formula  symmetry  system  functional  remark  result  lab value
ReAg  Cmmm  -  DFT (PBEsol)  -  density of states within about 0.2 eV of the Fermi energy 0.793 states/eV per atom; avg. Fermi velocity v_F 5.322 10⁵ m/s  -
NbMoSe4  Cm  -  DFT-LDA  doubtful: it includes the strain energy of another functional's geometry  E_f -0.79 eV atom⁻¹  -
Cd4SSe2Te  P3m1  -0.5% biaxial strain in the (0001) plane  Stillinger-Weber (force field)  -  cell volume per atom 28.2 Å³ per atom  -
CoTi2  Fm-3m  -  DFT (PBEsol)  -  min. optical phonon freq. at Γ (imag. as negative) 244.3 cm-1  -
GeSn2C3  P3m1  -  DFT (PBE)  doubtful: it includes the strain energy of another functional's geometry  E_f 0.95 eV atom⁻¹  -
Ga4Al4N5P3  Pm  -  RPBE  doubtful: it includes the strain energy of another functional's geometry  E_f -0.52 eV atom⁻¹  -
Nb7Co6  R-3m  -  RPBE  -  E_f -0.16 eV atom⁻¹  -
Ti2NbVN4  C2/m  -  GFN1-xTB (tight binding)  -  polycrystalline shear modulus in the Voigt-Reuss-Hill approximation 115.7 GPa; Hill-averaged Young's modulus 298.9 GPa; Poisson's ratio (Voigt–Reuss–Hill average) 0.292; v_L (polycrystal) 7.260 km s⁻¹; isotropic aggregate V_S 3.934 km s⁻¹; Debye temperature from elastic constants 647.9 K  -
h-ScN  P63/mmc  -  DFT (PBE)  doubtful  min. optical phonon freq. at Γ (imag. as negative) 230.3 cm-1; average high-frequency dielectric constant 7.877; zero-frequency electronic refractive index (directional average) 2.807  ScN (Fm-3m): electronic permittivity 8.3 (film, spectroscopic ellipsometry), refractive index 2.46
ordered Si0.75Ge0.25O2  Cmmm  -  MACE-MPA-0+D3(BJ) (machine-learned potential)  -  cell volume per atom 8.3 Å³ per atom  -
ordered HfS1.2Se0.8  Cm  -1% (001) biaxial strain  PBE+D3(BJ)  -  cell volume per atom 22.4 Å³ per atom  -
Al2InN3  P-3m1  +1% (0001) biaxial strain  HSE06@PBE  -  computed energy gap 3.41 eV  -
Mo4Se3S5  Cm  -3.6% biaxial strain in the (100) plane  r2SCAN+D3(BJ)  -  cell volume per atom 17.8 Å³ per atom  -
Mg2Zn4SSe5  P3m1  +1.6% biaxial strain in the (0001) plane  PW91  -  cell volume per atom 24.6 Å³ per atom  -
MoS2  -  freestanding sheet  LAK  -  min. optical phonon freq. at Γ (imag. as negative) 279.2 cm-1  -
TaNb2N3  P-6m2  +3% biaxial strain in the (0001) plane, other dimensions held  r2SCAN meta-GGA  -  density of states within about 0.2 eV of the Fermi energy 0.069 states/eV per atom; energy relative to the unstrained structure 47.08 meV/atom; mean biaxial stress (tension positive) 21.85 GPa  -